Benchmark for rock-salt KCl (Fm-3m)

Debye temperature: calculated: PBEsol+SOC 235.5 K; PBE 228.7 K; r2SCAN+D4 235 K; HSE06+D3 245 K; PBE0 234 K; PET-OMAD-S (machine-learned potential) 232.9 K; r2SCAN 240.9 K; optB88-vdW 232 K; revPBE 212 K; HSE06 234 K; r2SCAN0 242 K; revPBE+D3 218 K; PBEsol 235.6 K; LDA 252.8 K | expt.: 230 K (sylvite); 231 K (calorimetric, from low-temperature T^3 dependence); 240 K (from elastic constants); 227 K (from elastic constants)
Band gap: calculated: PBE 5.05 eV; DD-r2SCANH 8.95 eV; HSE06@PBE 6.52 eV; GW (G₀W₀@LDA) 8.05 eV; LAK 5.82 eV; GW (G₀W₀@HSE06) 8.41 eV; GW (G₀W₀@PBE) 8.11 eV; PBE0 7.26 eV; GW (G₀W₀@r2SCAN) 8.60 eV; LDA 5.11 eV; r2SCAN 5.84 eV; PBEsol+D3(BJ) 5.34 eV; GW (G₀W₀@PBEsol) 8.04 eV; PBEsol 5.09 eV | expt.: 7.8 eV (optical gap, lowest absorption peak)
Thermal expansion at 300 K: calculated: PBE 40.33 10⁻⁶/K; PBEsol 37.4 10⁻⁶/K; PET-OMAD-S (machine-learned potential) 40.18 10⁻⁶/K; LDA 29.59 10⁻⁶/K | expt.: 37.1 10⁻⁶/K; 36 10⁻⁶/K (sylvite); 36.9 10⁻⁶/K (cubic, single crystal, temperature range uncertain); 37 10⁻⁶/K (rocksalt, 293 K)